Computed values

LaIrSiC in P4/nmm was studied in DFT-HSE06, where its calculated bandgap energy equals 0.00 eV.
MgGePAs in I2_12_12_1 was studied in RS-DDH, where its calculated bandgap energy equals 1.89 eV.
Within vdW-DF-cx, V2CP2 in C2/m is found to have a calculated bandgap energy of 0.00 eV.
Within DFT (LDA), ZrO2 in Pbca (on the lattice of SnO2) is found to have a calculated bandgap energy of 3.81 eV. Measurements on unstrained ZrO2 (phase not stated) find a band gap of 5.7 eV (approximate).
Sc2Cu3In2 in R-3m was studied in DFT (LDA), where its calculated bandgap energy equals 0.00 eV.
ordered Ta0.2Nb0.8N in Amm2 was studied in DFT-HSE06, where its calculated bandgap energy equals 0.00 eV.
ordered Ga0.75Al0.25N in Amm2 was studied in DD-PBE0, where its calculated bandgap energy equals 3.64 eV. In the lab, Ga0.75Al0.25N (alloy, P63mc) shows a band gap of 3.95 eV (film, 106 nm, 300 K, spectroscopic ellipsometry).
K2Tl2SeS3 in Fmm2 was studied in DD-r2SCANH, where its calculated bandgap energy equals 2.64 eV.
Within BEEF-vdW, MgTaNi2 in Fm-3m (at the lattice parameters of MgTaRu2) is found to have a calculated bandgap energy of 0.00 eV.
Ca4Ga6O13 in I-43m (at the lattice parameters of Ca4Al6O13) was studied in HSE12s, where its calculated bandgap energy equals 5.45 eV.
Within DFT-HSE06, NaLiSn2Br6 in R3 is found to have a calculated bandgap energy of 3.60 eV.
CdAt2 in R-3m (at p = 1 GPa) was studied in AM05, where its calculated bandgap energy equals 1.25 eV.
Na2PH in I4mm (on the lattice of Na2AsH) was studied in DFT-r2SCAN, where its calculated bandgap energy equals 1.74 eV.
Cd7Se4Te3 in R3m was studied in DFT-HSE06, where its calculated bandgap energy equals 0.00 eV.
Within DFT (LDA), InVSe2 in P-6m2 (+1.5% shear strain between [0001] and [1-100]) is found to have a calculated bandgap energy of 0.00 eV.
Within RS-DDH, Mg5ZnO6 in P4/mmm is found to have a calculated bandgap energy of 5.75 eV.
NaScAs2O7 in C2 was studied in DFT-r2SCAN, where its calculated bandgap energy equals 4.62 eV.
In3SbSe2 in I4/mmm (+2.4% uniaxial strain along [110]) was studied in DFT-HSE06, where its calculated bandgap energy equals 0.00 eV.
Mo3PtS7Te in P3m1 was studied in HISS, where its calculated bandgap energy equals 0.00 eV.
Ge2Si in I-4m2 was studied in DFT-HSE06, where its calculated bandgap energy equals 1.05 eV.
In2GaAlP4 in Pm (-3% [010] uniaxial strain, lateral dimensions fixed) was studied in DFT-HSE06, where its calculated bandgap energy equals 1.66 eV. As measured, unstrained Al0.25Ga0.25In0.5P (alloy, F-43m) has a band gap of 2.25 eV (disordered alloy, at direct-indirect crossover composition).
Nb3CrC4 in Pm-3m (-1% equibiaxial strain in (001)) was studied in DFT-HSE06, where its calculated bandgap energy equals 0.00 eV.
BaAl2B2O7 in R32 (at the lattice parameters of BaSb2B2O7) was studied in DD-PBE0, where its calculated bandgap energy equals 5.97 eV. In experiments on unstrained BaAl2B2O7 (R32), the optical gap is 6.19 eV.
Within r2SCAN50, Cs4Au2SbP in Amm2 is found to have a calculated bandgap energy of 3.49 eV.